- SrVF6 in R-3m, on the lattice of BaVF6: LDA maximum spin magnetic moment on a single atom 0.926 μB
- AlB2-type manganese diboride, applied [1$\bar{1}$00]–[0001] shear of +3.38%: r²SCAN (remark: doubtful: the result may have an error that comes from the set-up or the analysis) maximum spin magnetic moment on a single atom 2.977 μB; vs lab value: unstrained MnB2 (P6/mmm): ordered moment = 2.6 μB (powder, for Mn, neutron diffraction)
- CrIr5 in Cmmm, spins 120° spiral: GGA-PBEsol maximum spin magnetic moment on a single atom 0.288 μB, total energy with respect to the solution started from parallel spins 52.71 meV per Cr atom
- LiSc$_{2}$OsO$_{6}$ in P2$_{1}$/c: GGA-PBEsol maximum spin magnetic moment on a single atom 1.957 μB
- LaMnSbO$_{6}$ in P312, biaxial ε$_{∥}$ = +1%, (0001) plane: rVV10+U maximum spin magnetic moment on a single atom 2.956 μB, E$_{strained}$ − E$_{unstrained}$ 2.130 meV per atom, direction-averaged in-plane stress σ$_{ip}$ (positive for tension) 2.477 GPa
- Ca$_{4}$CuO$_{5}$ in I4/m: HSE maximum spin magnetic moment on a single atom 0.729 μB
- NaMnPO$_{5}$ in P$\bar{1}$, applied [001]–[010] shear of +4.5%: GGA-PBEsol maximum spin magnetic moment on a single atom 2.374 μB, E$_{strained}$ − E$_{unstrained}$ 2.284 meV per atom, σ$_{shear}$ 1.610 GPa
- MgMnO$_{2}$ in P2$_{1}$/m: GGA-PBEsol maximum spin magnetic moment on a single atom 4.309 μB
- KNaMnCl6 in P312: r2SCAN+rVV10 maximum spin magnetic moment on a single atom 2.982 μB
- Sr$_{2}$VNbO$_{6}$ in C2/m, collinear AFM, moments changing sign from one (010) plane to the next: r²SCAN (remark: doubtful) maximum spin magnetic moment on a single atom 1.495 μB
- Ba$_{2}$MnB$_{2}$O$_{6}$ in R$\bar{3}$m: OFR2 (remark: not the ground state) maximum spin magnetic moment on a single atom 4.490 μB
- LaCrCl$_{2}$F$_{4}$ in I4/mmm: HSE maximum spin magnetic moment on a single atom 2.573 μB
- SrBiFeNbO$_{6}$ in R3, biaxial ε$_{∥}$ = -1.5%, (0001) plane: PBEsol+U maximum spin magnetic moment on a single atom 3.784 μB
- eriochalcite (H$_{4}$CuO$_{2}$Cl$_{2}$), at 5 gigapascals: PBEsol0 maximum spin magnetic moment on a single atom 0.726 μB
- Fe$_{6}$Al$_{2}$O in Fm$\bar{3}$m, 120° spin configuration: HSE maximum spin magnetic moment on a single atom 2.675 μB
- Y$_{3}$TiCo$_{8}$ in R3m, at 5 gigapascals: GGA-PBEsol maximum spin magnetic moment on a single atom 0.000 μB
- Ba3Tb2O5Cl2 in I4/mmm, +2.4% biaxial strain in the (110) plane: GGA-PBEsol maximum spin magnetic moment on a single atom 5.767 μB, E$_{strained}$ − E$_{unstrained}$ 9.160 meV per atom, direction-averaged in-plane stress σ$_{ip}$ (positive for tension) 2.872 GPa
- Ca$_{3}$NiMnO$_{6}$ in R$\bar{3}$c, biaxial ε$_{∥}$ = -3.6%, (11$\bar{2}$0) plane: r²SCAN (remark: not the ground state) maximum spin magnetic moment on a single atom 2.715 μB, E$_{strained}$ − E$_{unstrained}$ 29.94 meV per atom, direction-averaged in-plane stress σ$_{ip}$ (positive for tension) -11.95 GPa; vs lab value: unstrained Ca3NiMnO6 (R-3c): ordered moment = 2.2 μB (for Mn, neutron powder diffraction)
- copper(II) hexafluorozirconate in I4/m: r²SCAN maximum spin magnetic moment on a single atom 0.822 μB
- Rb2TlTb3S6 in C2/m, at 1 GPa: HISS maximum spin magnetic moment on a single atom 5.984 μB
- UHf$_{2}$O$_{6}$ in C2/m: GGA-PBEsol maximum spin magnetic moment on a single atom 1.982 μB
- Cs$_{2}$InCrCl$_{6}$ in Fm$\bar{3}$m: r2SCAN+rVV10 (remark: not the ground state) maximum spin magnetic moment on a single atom 2.986 μB
- CrIBr2 in C2, spins alternating (001) planes: HSE maximum spin magnetic moment on a single atom 3.094 μB
- manganese monoselenide in P$\bar{3}$m1: r2SCAN+rVV10 maximum spin magnetic moment on a single atom 4.283 μB, median of the optical transition energies 5.274 eV
- Ba$_{3}$IrO$_{6}$ in Fm$\bar{3}$m: HSE maximum spin magnetic moment on a single atom 1.755 μB
- NbMo$_{2}$CrN$_{2}$ in P4mm, biaxial ε$_{∥}$ = +2%, (001) plane: HSE (remark: doubtful) maximum spin magnetic moment on a single atom 2.856 μB
- MgV$_{2}$P$_{2}$O$_{10}$ in C2/m, uniaxial [010] strain of +2%, laterally clamped: r²SCAN maximum spin magnetic moment on a single atom 1.049 μB, E$_{strained}$ − E$_{unstrained}$ 3.671 meV per atom, uniaxial stress (+ tensile, − compressive) 5.434 GPa
- Ag$_{2}$CoSiTe$_{4}$ in I$\bar{4}$2m, biaxial ε$_{∥}$ = +0.8%, (001) plane: HSE maximum spin magnetic moment on a single atom 2.507 μB
- LuVPO in Pmma, +2% (100) biaxial strain, out-of-plane dimension fixed: GGA-PBEsol maximum spin magnetic moment on a single atom 1.690 μB, E$_{strained}$ − E$_{unstrained}$ 10.86 meV per atom, direction-averaged in-plane stress σ$_{ip}$ (positive for tension) 5.085 GPa
- alpha-oxygen (O), initial structure: C2/m: LDA maximum spin magnetic moment on a single atom 0.564 μB
- YbFe$_{2}$O$_{4}$ in C2/m: AK13 (remark: 4f moments left out) maximum spin magnetic moment on a single atom 3.937 μB
- C$_{12}$H$_{12}$Br$_{2}$Cl$_{2}$CuN$_{2}$ in P$\bar{1}$: HSE06+D3 maximum spin magnetic moment on a single atom 0.585 μB